Calculated properties

DFT (r2SCAN) predicts that MgCu2Be3 (space group P6/mmm) has a shear modulus of elasticity of 80 GPa and an E-modulus of 194 GPa. r2SCAN+D4 gives Sb2Te3 (space group P4/m) a ΔHf of 0.15 eV/atom. Experimentally, Sb2Te3 (trigonal, R-3m) has a formation enthalpy of -57 kJ/mol. r2SCAN+rVV10 predicts that TcMoBr₇ (space group Cm, monoclinic) has a magnetization M of 0.00 Bohr magnetons per atom. DFT (r2SCAN) gives Al₄MnW (space group P6₄22, hexagonal) a calculated band gap Eg of 0.00 eV. r2SCANh predicts that Ga₂La₂SrO₇ (space group I4/mmm, tetragonal) has a calculated smallest valence-to-conduction band separation at the same k-point of 4.74 eV, a ρ of 6.73 g/cc and an energy above the convex hull of competing phases of 10 meV atom⁻¹. DFT (r2SCAN) gives PtGdAs (space group P6₃/mmc, hexagonal) a maximum on-site magnetic moment of 7.06 μB, a μ0M of 1.34 T, a modulus of the electron spin polarization P(EF) of 34 % and an energy gain of the FM state over the most stable alternative spin configuration of 9 meV per magnetic atom. r2SCANh gives Bi₂O₅Te (space group Cm, monoclinic) a calculated band gap Eg of 2.98 eV. When Bi2O5Te (Aem2) is measured, the band gap is 3.21 eV. PBEsol+DMFT at 600 K, paramagnetic predicts that FeLi₂O₃ (space group P1̄, triclinic) has a largest equal-time local moment ⟨m_z²⟩^(1/2) from dynamical mean-field theory (DMFT) of 3.92 μB, a maximum single-axis long-lived local moment of the paramagnetic phase from DMFT of 3.8 μB and an Eg (DMFT, paramagnetic) of 0.7 eV.